Computed values

| crystal | space group | system | theory | remark | result | observed |
|---|---|---|---|---|---|---|
| Pd7SnGe2 | I4/mmm | - | PBEsol | - | volume 16 Å³/atom | - |
| IrBiSb (iridium bismuth antimonide) | P1̄ | - | HSE06 | - | lattice constant a 6.680 Å; lattice constant b 6.758 Å; lattice constant c 6.834 Å | - |
| lithium hydroselenide | Cc | point defect Seᵢ (q = 0), 72-atom supercell, referenced to the pure elements | r2SCAN+rVV10 | doubtful: it includes the strain energy of another functional's geometry | formation energy 0.8 eV | - |
| Sc₃Hf₂ZrN₆ (scandium hafnium zirconium nitride) | C2/m | - | r2SCAN+SOC | - | density of states within about 0.4 eV of the Fermi level 0.224 states/eV per atom | - |
| Sr2NiCu3Si2 | P3m1 | (11-20) surface, 4.1 Å film | MACE-MPA-0 (machine-learned potential) | - | surface energy 1.0 J/m2 | - |
| intermetallic TiWMoAl | F4̄3m | point defect V_{Al} (q = 0), supercell of 32 atoms | HSE06 | - | density of states within about 0.4 eV of the Fermi level 0.525 states/eV per atom | - |
| calciotantite (CaTa₄O₁₁) | - | point defect S_{O} (site 3 of 3), 1/22 substitution | r2SCAN | - | theoretical widest gap near the Fermi level 2.847 eV; theoretical gap between filled and empty levels 2.847 eV | undoped CaTa4O11 (P6322): band gap 4.4 eV (powder) |
| intermetallic HfZr₄Zn₃ | P4/mmm | point defect Nb_{Zr} (next to 4 Hf, 4 Zn and 4 Zr), 1/16 substitution | N12 | - | density of states within about 0.4 eV of the Fermi level 0.842 states/eV per atom | - |
| La3Se2S | P-3m1 | neutral Kr interstitial, 24-atom cell, from the pure elements | PET-OMat-S (machine-learned potential) | - | formation energy 4.0 eV | - |
| BaAu₂GaGe (barium gold gallium germanide) | I4̄m2 | point defect In_{Ga}, dopant: In, 20% | r2SCAN | - | density of states within about 0.4 eV of the Fermi level 0.454 states/eV per atom | - |
| intermetallic FePdNi₄ | C2/m | - | PBEsol | without LO-TO splitting | highest zone-center phonon 283 cm-1 | - |
| SnPtGe | F-43m | Al substituting for Ge, 1 in 8 | HSE06 | doubtful | substitution energy -1.1 eV | - |
| SrCaAl₄O₈ (strontium calcium aluminum oxide) | Imm2 | - | DD-r2SCANH | - | theoretical widest gap near the Fermi level 8.071 eV; theoretical gap between filled and empty levels 8.071 eV | - |
| InGaWO6 | P-421m | (100) surface, 4.7 Å film | r2SCAN+rVV10 | - | ionization potential 7.7 eV | - |
| Mg3Ag3Zn2 | Immm | - | r2SCAN | - | lattice constant a 3.327 Å; lattice constant b 4.513 Å; lattice constant c 18.23 Å; density 6.399 g/cm³; mean distance to the nearest neighbour 2.743 Å; shortest distance between two atoms 2.681 Å | - |
| intermetallic Mn₄GaAl(100) surface | Cmmm | slab thickness = 3.9 Å | HISS | - | theoretical band gap 0.0 eV | - |
| HfNiSi3 | Cmmm | (010) surface, 10.1 Å film | r2SCAN+rVV10 | - | density of states within about 0.2 eV of the Fermi level 0.443 states/eV per atom | - |
| InGa₂As₃ (indium gallium arsenide) | Pmm2 | point defect Al_{Ga} (site 2 of 3), 1/8 substitution | r2SCAN | - | substitution energy -0.3 eV | - |
| Hg₄STe₃ | Cm | - | PBEsol | - | lattice constant a 7.790 Å; lattice constant b 4.501 Å; lattice constant c 14.94 Å; density 7.838 g/cm³; mean distance to the nearest neighbour 2.716 Å; mean distance from Hg to its 4 nearest neighbours 2.760 Å | - |
| AuGaSe₂ (gold gallium selenide) | P4₂/m | - | SevenNet-0 (machine-learned potential) | without LO-TO splitting | highest zone-center phonon 239 cm-1 | - |
| Ba₂HgAsP | Cmc2₁ | - | r2SCAN | - | volume 32 Å³/atom | - |
| intermetallic Sc₃Ru₂Co(010) surface | Cmmm | slab thickness = 19.9 Å | r2SCAN | - | density of states within about 0.2 eV of the Fermi level 0.646 states/eV per atom | - |
| C2A | Ima2 | point defect Gd_{Ca}, 1/8 substitution | mTASK | - | net spin moment of the cell 8 μB; largest spin moment on one atom 6.872 μB | - |
| tetragonal strontium titanium trioxide | - | - | PBEsol | - | shear modulus (Hill average) 78.56 GPa; Young's modulus (Hill average) 206.0 GPa; elastic constant C11 318.8 GPa; elastic constant C12 92.34 GPa; elastic constant C13 119.2 GPa; elastic constant C33 341.1 GPa | SrTiO3 (Pm-3m): shear modulus 115 GPa, Young's modulus 285 GPa |